Calculated properties

According to r²SCAN+rVV10, Li2MgSn (F-43m) has a net magnetic moment of 0.00 μB per atom.

At the HSEsol level, Cs2Pd3Se5 (Cm) shows a formation energy of -0.77 eV per atom.

At the derived from G0W0 from HSE06 level, Rb2Sr2NF3 (R-3m) (start: HSE06) shows a widening of HSE06's gap by G0W0 of 1.12 eV.

At the r²SCAN+rVV10 level, Ba4Sb2O (I4mm) shows a volume of 36.0 Å³ per atom. In experiments on Ba4Sb2O (I4/mmm), the volume is 33.55 Å³/atom (diffraction).

At the HSE06 level, Tl2HgBr4 (Fd-3m) shows a calculated least direct gap of 2.45 eV.

At the r²SCAN level, CsClO4 (Cmcm) shows a density of 3.31 g/cm³, an energy above competing phases of 18 meV/atom and a cohesive energy of 2.97 eV/atom. When CsClO4 (H0_2, Pnma) is measured, the density is 3.327 g/cm³.

According to PBE, Gd2ZnS4 (Pc) has a calculated least direct gap of 1.31 eV.

At the r²SCAN+D4 level, YOBr (P4/nmm) shows a net magnetic moment of 0.00 μB per atom.

According to r²SCAN+U, KCoO2 (P4/nmm) has a density of 3.78 g/cm³ and an energy above competing phases of -36 meV/atom. When it is measured, the density is 3.65 g/cm³ (tetragonal, powder, directly measured, not X-ray density).

According to HSE06, CsTaCl6 (P312) has a calculated band gap of 4.20 eV.

According to r²SCAN+rVV10, TiNbC (P3m1) has a net magnetic moment of 0.22 μB per atom.

According to PBE, K2CuSb (Cmcm) has a volume of 33.4 Å³ per atom.